First-principles data

With PBE, we obtain for HgCd$_{5}$S$_{2}$Se$_{4}$ (P3m1, no. 156) (+2.4% biaxial (0001) strain at constant perpendicular cell length) a strain energy of 10.28 meV per atom and an average in-plane stress (σ$_{xx}$ + σ$_{yy}$)/2 (tensile > 0) of 2.291 GPa.
With AM05, we obtain for Sc$_{3}$C$_{2}$Cl (P$\bar{3}$m1, no. 164) (remark: doubtful) a directionally averaged hole effective mass (harmonic mean) of 0.372 m0.
With LDA, we obtain for AlIn$_{3}$B$_{2}$N$_{6}$ (Cm, no. 8) an atomic volume of 12 Å³/atom.
With PET-OMAD-S (machine-learned potential), we obtain for AlIn$_{4}$As$_{5}$ (Cm, no. 8) (remark: without LO-TO splitting) a top zone-centre optical mode of 329 cm-1.
Calculations on Al$_{2}$YScN$_{4}$ (Pm, no. 6) with PET-OMat-S (machine-learned potential) yield a lowest optical phonon frequency at Γ (imaginary shown as negative) of 127.5 cm-1.
With PET-OMat-S (machine-learned potential), we obtain for spinel CdLu$_{2}$Se$_{4}$ (ε$_{biax}$ = +1.5% in the (110) plane) a strain energy of 3.459 meV per atom and an average in-plane stress (σ$_{xx}$ + σ$_{yy}$)/2 (tensile > 0) of 1.307 GPa.
Calculations on NiPtCo$_{2}$Si$_{4}$ (Pm, no. 6) with r2SCAN yield an average DOS within approximately ±0.2 eV of the Fermi level of 0.252 states/eV per atom.
Calculations on Si2GeO6 (C2) (+2.25% biaxial strain in the (001) plane) with HSE06@PBE yield a calculated min. direct gap of 6.596 eV.
With PBE, we obtain for β-pyrochlore W$_{2}$CsO$_{6}$ (ε$_{biax}$ = +3% in the (001) plane) a strain energy of 18.67 meV per atom and an average in-plane stress (σ$_{xx}$ + σ$_{yy}$)/2 (tensile > 0) of 6.485 GPa.
Calculations on Ga$_{8}$Te$_{3}$Se$_{3}$S$_{2}$ (Pm, no. 6) with PBE+D3(BJ) yield an electron band mass of 0.14 m0.
With LDA, we obtain for Pd3Fe (Pm-3m) (on the lattice of Co3Fe) a total magnetic moment per atom of 0.9 μB/atom. Experiment gives unstrained Pd3Fe (Cu3Au type, Pm-3m) a saturation moment per atom of 1 μB (approximate value).
With r2SCAN, we obtain for CrB-type ScSi an atomic volume of 18 Å³/atom.
Calculations on CaPd$_{5}$Se (P4/mmm, no. 123) with PBEsol yield an E$_{f}$ of -0.4 eV/atom.
Calculations on 6H-SiC (relaxed from P63mc polymorph 1) with rev-vdW-DF2 yield an E$_{f}$ of -0.3 eV/atom. When it is measured, the formation enthalpy is -65.2 kJ/mol (6H, 298 K).
With PBE+D3(BJ), we obtain for PtS$_{2}$ (P$\bar{3}$m1, no. 164) a lowest optical phonon frequency at Γ (imaginary shown as negative) of 293.7 cm-1.
Calculations on InScN2 (P3m1) with BLYP (remark: doubtful) yield a directionally averaged hole effective mass (harmonic mean) of 1.103 m0.
Calculations on CoMnB$_{2}$ (Pmn2$_{1}$, no. 31) (under uniaxial strain of -1% in the [100] direction) with LDA yield a total magnetic moment per atom of 0.5 μB/atom. In experiments on unstrained Co0.5Mn0.5B (alloy, Pnma), the saturation moment per atom is 0.4245 μB (VSM).
With r2SCANh, we obtain for Bi$_{5}$AsSe$_{3}$Te$_{3}$ (P3m1, no. 156) (remark: doubtful: the step to a band edge, which was taken from another method's bands, may not hold here) a calculated band-gap energy of 0.6 eV.
With WC, we obtain for a 2D sheet of SnS$_{2}$ a calculated min. direct gap of 1.805 eV.
Calculations on Au$_{6}$Cs$_{4}$S$_{5}$ (P31m, no. 157) with PBEsol yield a calculated band-gap energy of 2.2 eV.
Calculations on diamond cubic Si with TPSS yield a calculated band-gap energy of 0.7 eV. Measurements on it find a band gap of 1.12 eV (diamond structure).
Calculations on Zr$_{5}$HfN$_{6}$ (C2/m, no. 12) (ε$_{biax}$ = +1.5% in the (010) plane) with r2SCAN yield an atomic volume of 12 Å³/atom.
Calculations on AlGaInP$_{3}$ (Imm2, no. 44) with WC yield a directionally averaged hole effective mass (harmonic mean) of 0.230 m0.
With bond-order (force field), we obtain for wurtzite CdSe (P6$_{3}$mc, no. 186) (shear strain of +2.25% between the [11$\bar{2}$0] and [1$\bar{1}$00] directions) a strain energy of 0.886 meV per atom and a shearing stress of 0.474 GPa.
Calculations on GaCuO$_{2}$ (Cmc2$_{1}$, no. 36) (ε$_{biax}$ = +3% in the (010) plane) with rev-vdW-DF2 yield a maximum first-shell O–neighbour separation r$_{max}$ of 2.203 Å and a lattice strain perpendicular to the (010) planes of -3.172 %.
Calculations on Ni2CuAl3 (Pm) with EAM (force field) (remark: doubtful: it relaxed to a cell whose proportions differ from the given one's by over 8%) yield an atomic volume of 14 Å³/atom.
Calculations on IrMoSi (F$\bar{4}$3m, no. 216) (lattice parameters set to MoCoSi values) with r2SCAN (remark: doubtful) yield a mean Fermi velocity ⟨v$_{F}$⟩ of 4.622 10⁵ m/s.
With r2SCAN, we obtain for Al$_{8}$Co$_{3}$Pt$_{5}$ (Pmmm, no. 47) (remark: doubtful: it includes the strain energy of another functional's geometry) an E$_{f}$ of -0.9 eV/atom.
With PBEsol, we obtain for Hf$_{2}$ZnCdO$_{6}$ (R3, no. 146) a lattice constant a of 5.418 Å, a length of lattice vector c of 14.33 Å, a ρ of 8.627 g/cm^3 and an average nearest-neighbor distance of 2.053 Å.
With PET-OMat-S (machine-learned potential), we obtain for Fe2CS (Pmc21) an E$_{f}$ of 0.0 eV/atom.
With PET-OMAD-S (machine-learned potential), we obtain for MoHfAg$_{2}$O$_{6}$ (R$\bar{3}$, no. 148) a lowest optical phonon frequency at Γ (imaginary shown as negative) of 45.90 cm-1.
Calculations on GaKSe$_{2}$ (I$\bar{4}$2d, no. 122) (+2.4% biaxial (001) strain at constant perpendicular cell length) with r2SCAN yield a calculated min. direct gap of 2.081 eV.